Simulation summary

formula & space group & functional & result & lab value \\
\hline
KZnBi & P63/mmc & r2SCAN+rVV10 & density 5.32 g/cm³; energy above competing phases -29 meV/atom; cohesive energy 2.08 eV/atom; states at Fermi level 0.01 per eV per atom & - \\
FeAgLi2Cl6 & R-3, No. 148 & r2SCAN+U & formation energy -1.36 eV per atom & - \\
berlinite aluminium orthophosphate & P3121, No. 152 & PBE & volume 13.8 Å³ per atom & volume 12.89 Å³/atom (diffraction) \\
perovskite caesium calcium hydride & - & r2SCAN & density 3.00 g/cm³; energy above competing phases 6 meV/atom; cohesive energy 2.46 eV/atom & - \\
Pb6C24ClF11 & P1, No. 1 & r2SCAN+rVV10 & bulk modulus 80 GPa & - \\
AuTlS2 & Pmmm, No. 47 & r2SCAN & magnetic moment 0.00 μB per atom & - \\
AgYW2O8 & P-1 & r2SCAN & magnetic moment 0.00 μB per atom & - \\
RhZrAs & Pnma, No. 62 & r2SCAN & magnetic moment 0.00 μB per atom & - \\
HfMgN2 & R-3m, No. 166 & r2SCAN+rVV10 & volume 11.1 Å³ per atom & - \\
Al5Co2Ti & I4/mmm, No. 139 & r2SCAN & bulk modulus 140 GPa & - \\
MnNaAs & P4/nmm, No. 129 & PBE & density 4.23 g/cm³; energy above competing phases -103 meV/atom; cohesive energy 3.06 eV/atom & density 4.09 g/cm³ (Cu2Sb type, measured density) \\
Ge7Te2I10 & P-3m1, No. 164 & r2SCAN+rVV10 & density 5.26 g/cm³; energy above competing phases 9 meV/atom; cohesive energy 2.77 eV/atom & - \\